Within DFT (r2SCAN), Li substituting for Zn (site 3 of 3) in CdZnSSe (P3m1) (1 in 9) is found to have a calculated widest gap in the density of states around EF of 1.367 eV and a calculated occupied-unoccupied gap of 0.000 eV. As measured, Cd0.5Zn0.5S0.5Se0.5 (wurtzite, P63mc) has a band gap of 2.43 eV (film, 300 K, optical transmission).

Within PET-OMAD-S (machine-learned potential), cinnabar HgTe is found to have an E_f of -0.1 eV atom⁻¹. Experiment gives HgTe (F-43m) a formation enthalpy of -7.6 kcal/mol, or -0.165 eV/atom (298 K).

Within rVV10, ScAlInGaO6 (R3, No. 146) is found to have a mean atomic volume of 11 Å3/atom.

Within DFT (PBE), ZnCuCo4S8 (F-43m, No. 216) is found to have an E_f of -0.5 eV atom⁻¹.

Ga substituting for Sn (site 2 of 2) in HfSn3O8 (P2/m) (1 in 6) was studied in DFT (r2SCAN) (remark: doubtful: it includes the strain energy of another functional's geometry), where its substitutional energy equals 2.1 eV.

Within DFT (PBEsol), a (11-20) film of SrLa (with a thickness of about 12 Å) is found to have a workfunction of 2.6 eV.

Within MACE-MPA-0 (machine-learned potential), Al2Ga2MgZnO8 (Imm2, No. 44) is found to have a K0 of 175 GPa.

The (311) surface of Ru (Fm-3m) (6.9 Å film) was studied in DFT (PBE), where its mean nearest-neighbor separation equals 2.568 Å, its film thickness measured between the outermost atomic centers equals 5.377 Å and its shortest interatomic contact equals 2.568 Å.

Within MACE-MPA-0 (machine-learned potential), neutral gallium on the antimony site (next to 3 Al and 1 Ga) in GaAlSb2 (R3m, No. 160) (28-atom cell, μi = μi(pure element)) is found to have a formation enthalpy of 1.1 eV.

Mg8As4Br3Cl (R-3m, No. 166) was studied in DFT (r2SCAN) (remark: doubtful: it includes the strain energy of another functional's geometry), where its excess enthalpy over a mechanical mixture of R-3m Mg2AsBr and R-3m Mg2AsCl equals 1.989 meV/atom.

Within DFT (PBE), a neutral H interstitial in Re2C (P63/mmc) (24-atom cell, C-rich) is found to have a formation enthalpy of 0.6 eV.

Within DFT (PBE), NaMnP(100) (P4/nmm, No. 129) (11.1 Å thick film) is found to have a workfunction of 3.2 eV.